DFT results

Ti5HfN4 (P-1, No. 2), neutral vacant titanium site (site 2 of 3), simulation box of 30 atoms
functional: r2SCAN
average outward breathing displacement of the defect's nearest neighbours: 0.079 Å
largest displacement magnitude among host-lattice atoms: 0.144 Å

ScAgZn2 (F-43m), (110) surface, 4.5 Å film
functional: r2SCAN+SOC
remark: doubtful
N(E) within ~0.2 eV of E_F: 0.503 states/eV per atom

scheelite-type MoBaO4
functional: PBEsol
formation energy from the elements: -2.60 eV per atom
measured: formation enthalpy -1548 kJ/mol (scheelite, tetragonal, powder, 298.15 K, solution calorimetry)

GdNaSe2 (R-3m, No. 166), (11-20) surface, 4.1 Å thick film
functional: HSEsol
calculated E_g: 3.38 eV

Fe4RuZr5 (P4/mmm, No. 123), (101) surface, 12.4 Å thick film
functional: PBEsol
average nearest-neighbour interatomic distance: 2.642 Å
slab thickness between the outermost nuclei: 11.70 Å
minimum interatomic distance: 2.545 Å

AgPt2Se3 (P-3m1, No. 164)
functional: r2SCAN
remark: doubtful: the gap is so narrow that the bands may be inverted
average electron effective mass: 0.17 m0

anatase-type ZrO2 (I41/amd), (110) surface, 5.7 Å film
functional: HSE06@PBE
calculated E_g: 5.76 eV
measured: bulk ZrO2 (phase not stated): band gap 5.8 eV

Zr2Hf2CN (Cmmm, No. 65), (100) surface, 11.3 Å thick film
functional: HSE06
N(E) within ~0.2 eV of E_F: 0.518 states/eV per atom

MgCaP2Se6, neutral magnesium-on-selenium antisite in a sheet, simulation box of 30 atoms
functional: AM05
remark: doubtful
electron affinity: 4.37 eV

Ta2WMoO11 (R3m), sheet, 1 layer
functional: r2SCAN+rVV10
remark: doubtful
electron affinity: 5.93 eV

Ba2NiCu (R3m)
functional: MACE-MPA-0 (machine-learned potential)
elastic stiffness c44: 2.33 GPa
ν_H: 0.280
polycrystalline longitudinal elastic wave velocity v_l: 2.038 km s⁻¹
polycrystalline transverse sound velocity: 1.126 km s⁻¹
Debye temperature from elastic constants: 112.9 K

AuRb2Cl (R-3m, No. 166), (10-10) surface, 5.4 Å thick film
functional: r2SCAN+D3(BJ)
calculated E_g: 2.90 eV

Al4CuTi2 (R3m, No. 160)
functional: PBEsol
formation energy from the elements: -0.11 eV per atom

CoTiAs (Pnma, No. 62), vanadium substitutional on titanium, 1 out of 8
functional: SevenNet-0 (machine-learned potential)
substitutional energy: 0.97 eV

CoNbHfGe2 (C2/m, No. 12)
functional: r2SCAN
volume per atom: 15.6 Å³/atom

Mo2Ti (I4/mmm, No. 139)
functional: HSE06
N(E) within ~0.4 eV of E_F: 0.714 states/eV per atom